Computed values

| Formula | Symmetry | Case | Theory | Remark | Result | measured |
|---|---|---|---|---|---|---|
| BaAg2Te2 | Pnma | (101) surface | r2SCAN+rVV10 | - | surface energy 0.59 J m⁻² | - |
| Tb4Sb3Te | Pm-3m | - | r2SCAN+rVV10 | - | B0 69 GPa | - |
| tetragonal SrCuGe₃ | I4mm | - | DFT-r2SCAN | - | shear modulus 36 GPa; elastic modulus 93 GPa | - |
| tetragonal ordered BaHf₀.₁₈₇₅Zr₀.₀₆₂₅Ti₀.₇₅O₃ | I4mm | - | DFT-HSE06 | - | net spin moment 0.00 μB/atom | - |
| hexagonal NdPdAs(0001) slab | P6₃/mmc | - | DFT-r2SCAN | - | workfunction 2.29 eV | - |
| orthorhombic Sc₃AsSe₂ | Immm | - | r2SCAN+rVV10 | - | net spin moment 0.00 μB/atom | - |
| FeCo5 | P4/mmm | - | DFT-r2SCAN | - | shear modulus 108 GPa; elastic modulus 276 GPa | - |
| monoclinic magnesium dimolybdate (MgMo₂O₇) | P2₁/c | - | DFT-HSE06 | - | ε(0) 5.7 | - |
| FeGaTeO6 | P-31c | (0001) surface | DFT-r2SCAN | may be polar | surface energy 2.02 J m⁻² | - |
| orthorhombic La₃AlO₆ | Cmc2₁ | - | DFT-HSE06 | - | theoretical smallest direct band-gap energy Eg,dir 5.87 eV; theoretical band-gap energy (incl. SOC) 5.82 eV | - |
| YTe3 | Cmcm | - | r2SCAN+D4 | - | shear modulus 23 GPa; elastic modulus 59 GPa | - |
| Ba5(PO4)3Cl | P63/m | - | an estimate of Ce³⁺'s light (PBEsol ΔSCF and a learned potential's force constants, scaled to measurement) | - | estimated Eem (Ce³⁺, 5d→4f) 3.52 eV | - |
| Cu2InGaTe4 | I-4 | - | DFT-HSE06 | - | net spin moment 0.00 μB/atom | - |
| Ti4MoCo3 | P4/mmm | - | DFT-r2SCAN | - | elongation of the Wulff polyhedron 1.004; ECS flatness 1; area-weighted mean surface energy from the Wulff construction 2.36 J m⁻²; formation energy ΔEf for a 5 nm crystallite -0.042 eV atom⁻¹; Wadell sphericity of the Wulff polyhedron 0.94 | - |
| Y2SiO5 | C2/c | - | DFT-r2SCAN | - | shear modulus 58 GPa; elastic modulus 152 GPa | Y2SiO5 (X2, C2/c): shear modulus = 47 GPa (ceramic), Young's modulus = 123 GPa (ceramic) |
| triclinic Ag₄MnIr₃(SO₄)₈ | P-1 | - | r2SCANh | the magnetic order is undecided | largest atom-resolved magnetic moment 3.37 Bohr magnetons; magnetisation μ0M 0.08 T | - |